ordered Cs0.5Na0.5SrCl3 (R3) was studied in HSE06, where its calculated band gap equals 6.44 eV.
LaMoBO6 (P21) was studied in r2SCAN, where its calculated band gap equals 4.04 eV.
Zr4AgIn5 (P4/mmm) was studied in r2SCAN, where its calculated band gap equals 0.00 eV.
Within HSE06, K3BeH5 (I4/mcm) is found to have a calculated band gap of 5.01 eV.
Ac2IrBr (R-3m) was studied in r2SCAN+rVV10, where its calculated band gap equals 0.00 eV.
NaSrLaF6 (P3) was studied in HSE06, where its calculated band gap equals 9.47 eV.
chalcopyrite CuAlTe2 was studied in HSE06, where its calculated band gap equals 2.26 eV. Measurements on it find a band gap of 2.06 eV.
FeF3 (P6/mmm) was studied in HSE06, where its calculated band gap equals 5.04 eV.
RbUTaS6 (P312) was studied in HSE06, where its calculated band gap equals 1.82 eV.
Within HSE06, CaVBr4 (C2/m) is found to have a calculated band gap of 4.09 eV.
Tl2ErF5 (Immm) was studied in HSE06 (remark: 4f levels left out), where its calculated band gap equals 4.88 eV.
Within HSE06, Na2HfSi4O11 (C2/c) is found to have a calculated band gap of 6.45 eV.
Within HSE06, Zn2MnSbO6 (P1) is found to have a calculated band gap of 2.90 eV.
Within HSE06, Tl2Bi2NpS6 (C2/m) is found to have a calculated band gap of 2.17 eV.
Ba5Yb8Zn4O21 (I4/m) was studied in HSE06, where its calculated band gap equals 4.23 eV.
Within HSE06, Dy2O2S (P-3m1) (remark: 4f levels left out) is found to have a calculated band gap of 4.09 eV.